Computed values

Q: What does r2SCAN+rVV10 give for GaLaSe2 (R-3m) (remark: without LO-TO splitting)?
A: The ω_max(Γ) is 159 cm^-1.

Task: estimate the DFT (r2SCAN) result for CsZnAlF6 (Imma) (remark: without LO-TO splitting).
Answer: ω_max(Γ) 621 cm^-1

Task: estimate the DFT (r2SCAN) result for Ca3In2N4 (Pnnm) (remark: without LO-TO splitting).
Answer: ω_max(Γ) 554 cm^-1

Task: estimate the DFT (r2SCAN) result for FO6P2Y (Cmcm) (remark: without LO-TO splitting).
Answer: ω_max(Γ) 1322 cm^-1

Task: estimate the DFT (r2SCAN) result for K2Si4O9 (P-3) (remark: without LO-TO splitting).
Answer: ω_max(Γ) 1241 cm^-1
In experiments on K2Si4O9 (P-1), the highest zone-centre phonon is 1154 cm⁻¹ (powder, micro-Raman).

Q: What does DFT (r2SCAN) give for La2Ti2O7 (P21) (remark: without LO-TO splitting)?
A: The ω_max(Γ) is 795 cm^-1.

Task: estimate the r2SCAN+rVV10 result for BBeKO3 (P21) (remark: without LO-TO splitting).
Answer: ω_max(Γ) 1335 cm^-1

Q: What does DFT (LDA) give for O2Sn (P2/m) (remark: without LO-TO splitting)?
A: The ω_max(Γ) is 753 cm^-1.
Experimentally, O2Sn (rutile, P42/mnm) has a highest zone-centre phonon of 777 cm⁻¹ (single crystal, B2g mode).

Q: What does DFT (r2SCAN) give for Li5O24Ta5W3 (R3) (remark: without LO-TO splitting)?
A: The ω_max(Γ) is 975 cm^-1.

Task: estimate the DFT (r2SCAN) result for Cs2F6GaRb (Fm-3m) (remark: without LO-TO splitting).
Answer: ω_max(Γ) 532 cm^-1

Q: What does DFT (r2SCAN) give for cubic Na2O4W (remark: without LO-TO splitting)?
A: The ω_max(Γ) is 942 cm^-1.
Experiment gives it a highest zone-centre phonon of 925 cm⁻¹ (cubic spinel, powder, 300 K, Raman spectroscopy).

Task: estimate the hybrid DFT (HSE06) result for ClCsF2 (R-3m) (remark: without LO-TO splitting).
Answer: ω_max(Γ) 474 cm^-1

Task: estimate the DFT-PBEsol result for F5NaTi (Immm) (remark: without LO-TO splitting).
Answer: ω_max(Γ) 634 cm^-1

Q: What does DFT (r2SCAN) give for Cs2F4Hg (I4/mmm) (remark: without LO-TO splitting)?
A: The ω_max(Γ) is 341 cm^-1.

Q: What does r2SCAN+rVV10 give for FO2V (Pnma) (remark: without LO-TO splitting)?
A: The ω_max(Γ) is 1052 cm^-1.

Task: estimate the r2SCAN+rVV10 result for scheelite-type YVO4 (I41/a) (remark: without LO-TO splitting).
Answer: ω_max(Γ) 852 cm^-1
As measured, YVO4 (I41/a) has a highest zone-centre phonon of 829.4 cm⁻¹ (Raman scattering).

Q: What does r2SCAN+rVV10 give for LiSiBO4 (I-4) (remark: without LO-TO splitting)?
A: The ω_max(Γ) is 1002 cm^-1.

Task: estimate the DFT (r2SCAN) result for rhombohedral LaOF (R-3m) (remark: without LO-TO splitting).
Answer: ω_max(Γ) 483 cm^-1

Q: What does r2SCAN+rVV10 give for ordered Sr0.5Ca0.5I0.5Br1.5 (P21) (remark: without LO-TO splitting)?
A: The ω_max(Γ) is 190 cm^-1.

Task: estimate the DFT (r2SCAN) result for Mg4BeSi10O25 (Cc) (remark: without LO-TO splitting).
Answer: ω_max(Γ) 1250 cm^-1

Task: estimate the DFT (r2SCAN) result for CdLi2S4Si (Pmn21) (remark: without LO-TO splitting).
Answer: ω_max(Γ) 540 cm^-1

Q: What does DFT (r2SCAN) give for Na4P2O7 (P212121) (remark: without LO-TO splitting)?
A: The ω_max(Γ) is 1200 cm^-1.

Task: estimate the DFT (r2SCAN) result for NaPSn (P63mc) (remark: without LO-TO splitting).
Answer: ω_max(Γ) 323 cm^-1

Q: What does DFT (r2SCAN) give for CaSn2S3 (P-3m1) (remark: without LO-TO splitting)?
A: The ω_max(Γ) is 259 cm^-1.

Q: What does r2SCAN+rVV10 give for O8S2ScTl (P-3m1) (remark: without LO-TO splitting)?
A: The ω_max(Γ) is 1285 cm^-1.

Q: What does DFT (r2SCAN) give for LiNpO4 (R-3m) (remark: without LO-TO splitting)?
A: The ω_max(Γ) is 785 cm^-1.

Task: estimate the r2SCAN+rVV10 result for CuLaPbS3 (Cmcm) (remark: without LO-TO splitting).
Answer: ω_max(Γ) 292 cm^-1

Q: What does DFT (r2SCAN) give for Cd(SeCN)2 (P21/c) (remark: without LO-TO splitting)?
A: The ω_max(Γ) is 2161 cm^-1.

Q: What does DFT (r2SCAN) give for Al2C2NO2Sc3 (R-3m) (remark: without LO-TO splitting)?
A: The ω_max(Γ) is 743 cm^-1.

Task: estimate the DFT (r2SCAN) result for SrTiGeO5 (P21/c) (remark: without LO-TO splitting).
Answer: ω_max(Γ) 880 cm^-1

Task: estimate the hybrid DFT (HSE06) result for O4SeSiY2 (Pbcm) (remark: without LO-TO splitting).
Answer: ω_max(Γ) 984 cm^-1

Task: estimate the r2SCAN+rVV10 result for ORb4Sb2Sr2 (I4/mmm) (remark: without LO-TO splitting).
Answer: ω_max(Γ) 351 cm^-1